First-principles data

[r2SCAN+rVV10] BaGeP2S6 (P21): E_form = -0.83 eV per atom
[DFT-PBEsol] CsRbAu (Cmcm, No. 63): E_form = -0.13 eV per atom
[DFT-r2SCAN] Cs4Ta3SbF24 (R-3, No. 148): E_form = -3.33 eV per atom
[DFT-r2SCAN] SrP (Immm, No. 71): E_form = -1.19 eV per atom
[r2SCAN+D4] bismuth sulfide bromide (Pnma, No. 62): E_form = -0.64 eV per atom; vs expt.: formation enthalpy -168 kJ/mol (give or take 0.02, at 298 K, from decomposition pressures)
[DFT-r2SCAN] B3AsSe6 (R-3): E_form = -0.13 eV per atom
[r2SCAN+rVV10] PbBiAs (P3m1, No. 156): E_form = -0.06 eV per atom
[r2SCAN+rVV10] Na2ZnCl4 (I-42m): E_form = -1.77 eV per atom
[DFT-r2SCAN] ordered CoSb0.5As0.5 (P-6m2, No. 187): E_form = -0.05 eV per atom
[DFT-r2SCAN] NbCu4Cd (F-43m, No. 216): E_form = 0.11 eV per atom
[DFT-HSE06] SnGe2O6 (C2/m): E_form = -1.61 eV per atom
[DFT-r2SCAN] PtZnGe (Pnma, No. 62): E_form = -0.34 eV per atom